Simulation summary

Hf₂N₂ClBr (R3m), free-standing 2D crystal, 1 layer; DFT-LDA (remark: doubtful); electron affinity 4.41 eV
Hf₂TiS₆ (C2/m), free-standing 2D crystal, 2 layers; r2SCAN+D3(BJ); mean distance to the nearest neighbour 2.474 Å; height between the outermost atoms 8.780 Å; mean spacing of the layers 5.847 Å
Nb₅SbO₆ (I4/mmm); r2SCAN+rVV10; volume 13.1 Å³/atom
ZnTiO₂Cl₂ (Pmm2), free-standing 2D crystal, 1 layer; PBE+D3(BJ) (remark: doubtful); electron affinity 5.27 eV
InBi (P4/nmm), (100) surface, 9.8 Å film; GGA-PBEsol; work function 4.03 eV
K₂AgNbS₄ (Fddd); r²SCAN; density 3.027 g/cm³; mean distance to the nearest neighbour 2.590 Å; lattice constant a 5.917 Å; lattice constant b 13.29 Å; lattice constant c 22.72 Å; mean distance from Nb to its 4 nearest neighbours 2.292 Å [experimental value: a = 5.913, b = 13.201, c = 22.645 Å (diffraction, on the paper's own axes)]
Ga₃P₂As (Imm2); DFT-LDA; volume 20.8 Å³/atom
NiZnSn₂ (101̄0) (P3̄m1), 10.8 Å film; GGA-PBEsol; mean distance to the nearest neighbour 2.527 Å; distance between the film's outermost nuclei 9.280 Å; shortest distance between two atoms 2.489 Å
In₂GaAl₂Sb₅ (Cm), Ge_Al center (site 1 of 2), 1 in 6; PET-OMAD-S+D3(BJ) (machine-learned potential); substitution energy 0.61 eV
YNbO₄ (P2/c), neutral Hᵢ center, 24-atom cell; GGA-PBEsol (remark: doubtful); largest spin moment on one atom 0.234 μB
MgO (Fm-3m), (110) surface, 8.8 Å film; PW91; ionization potential 4.72 eV [experimental value: MgO (Fm-3m): ionisation energy = 9.1 eV (UPS)]
W₂GeSi₃ (Amm2); GGA-PBE; density of states within about 0.4 eV of the Fermi level 0.174 states/eV per atom